DFT results

Calculations on TaWO₄ (tantalum tungsten oxide) (space group Cmmm) with PBEsol yield a density of states within about 0.2 eV of the Fermi level of 0.447 states/eV per atom.

Calculations on delta-HfN with LDA yield a density of states within about 0.2 eV of the Fermi level of 0.293 states/eV per atom and a mean Fermi velocity of 11.24 10⁵ m/s.

With PBEsol, we obtain for Ba2CoWO6 (space group Fm-3m) (+1.5% biaxial strain in the (001) plane, other dimensions held) a density of states within about 0.2 eV of the Fermi level of 0.476 states/eV per atom, a spin polarisation near the Fermi level of -99.99 %, a largest spin moment on one atom of 2.590 μB, an energy relative to the unstrained cell of 4.965 meV/atom and a mean in-plane stress, positive in tension of 4.298 GPa. In experiments on unstrained Ba2CoWO6 (cubic double perovskite, rock-salt ordered, Fm-3m), the ordered moment is 2 μB (powder, for Co, 2 K, neutron diffraction).

With PBE, we obtain for CuCo₇ intermetallic (space group P4/mmm) a density of states within about 0.2 eV of the Fermi level of 1.113 states/eV per atom, a spin polarisation near the Fermi level of -72.70 % and a largest spin moment on one atom of 1.735 μB.

Calculations on IrCu₃ intermetallic (space group I4/mmm) with r²SCAN yield a density of states within about 0.2 eV of the Fermi level of 0.718 states/eV per atom and a mean Fermi velocity of 2.472 10⁵ m/s.

Calculations on 1T-TiSe₂ with PBE+D3(BJ) yield a density of states within about 0.2 eV of the Fermi level of 0.314 states/eV per atom, a mean Fermi velocity of 4.187 10⁵ m/s, a Drude plasma energy (mean over directions) of 2.789 eV, a Drude plasma energy (in the basal plane) of 3.078 eV, a resistivity times mean free path, ρλ (mean over directions) of 30.66 10⁻¹⁶ Ω m² and a resistivity times mean free path, ρλ (in the basal plane) of 25.28 10⁻¹⁶ Ω m². As measured, it has a plasma energy of 0.992 eV (single crystal, in the basal plane, 300 K, Drude-Lorentz fit to infrared reflectance).

With PBEsol, we obtain for PtPdSi₂ (platinum palladium silicide) (space group Pmc2₁) (+3% biaxial strain parallel to (001)) a density of states within about 0.2 eV of the Fermi level of 0.275 states/eV per atom and a mean in-plane stress, positive in tension of 8.080 GPa.

With GFN1-xTB (tight binding), we obtain for Ge₃C (space group P4̄m2) (-2.4% biaxial strain parallel to (110)) a density of states within about 0.2 eV of the Fermi level of 0.009 states/eV per atom, an energy relative to the unstrained cell of 10.59 meV/atom and a mean in-plane stress, positive in tension of -4.066 GPa.